(110)-oriented filled skutterudite CaFe4As12 surface | r²SCAN | specific surface energy 1.09 J/m^2
monoclinic CoSnSi2 in P2_1/m, #11 | r²SCAN | net spin moment 0.00 μB/atom
orthorhombic IrPtSnSiSb in Pnma, #62 | r2SCAN+rVV10 | ρ_calc 11.24 g/cc | energy above the convex hull of competing phases 163 meV/atom | cohesive energy per atom 5.38 eV per atom | density of states at the Fermi energy 0.22 per eV per atom
orthorhombic InC in Immm, #71 | r2SCAN+rVV10 | net spin moment 0.00 μB/atom
hexagonal DyPtAu in P-62m, #189 | r²SCAN | enthalpy of formation -1.07 eV per atom
MgNiCo3O8 in R-3m | r2SCAN+U | bulk modulus 111 GPa
NiIn4C2 in P-3, no spin | r²SCAN | cell volume per atom 19.5 Å³ per atom
Bi2Sb2TeSe5 in P21/m | r2SCAN+rVV10 | ρ_calc 6.43 g/cc | energy above the convex hull of competing phases 29 meV/atom | cohesive energy per atom 2.98 eV per atom
K3OsNb2O9 in Cmcm | HSE | calculated Eg^dir 1.79 eV
CaCuZnMnSe4 in R3m | r²SCAN (remark: the magnetic order is undecided) | site magnetic moment (max.) 4.15 μ_B | magnetization 0.12 T | absolute spin polarisation at the Fermi level 42 % | E(lowest non-FM order) − E(FM) -3 meV per magnetic atom
triclinic Cs3CoFe3O8 in P1, #1 | HSE | ρ_calc 4.26 g/cc
monoclinic SnGeS3 in P2_1/c, #14 | HSE | calculated bandgap energy 2.04 eV; vs experiment: band gap 2.23 eV
monoclinic Co6Al19 in C2/m, #12 | r²SCAN | elastic shear modulus 71 GPa | elastic modulus (E) 181 GPa
HfMo in Pm-3m, no spin | r²SCAN | ρ_calc 12.56 g/cc | cohesive energy per atom 5.93 eV per atom | density of states at the Fermi energy 1.826 per eV per atom
hexagonal Cs3In5Si4O14 in P-6m2, #187 | r2SCANh | enthalpy of formation -2.16 eV per atom
orthorhombic Hf2Si3Bi2 in Cmcm, #63 | r2SCAN+rVV10 | ρ_calc 9.47 g/cc | energy above the convex hull of competing phases 149 meV/atom | cohesive energy per atom 5.06 eV per atom | density of states at the Fermi energy 0.37 per eV per atom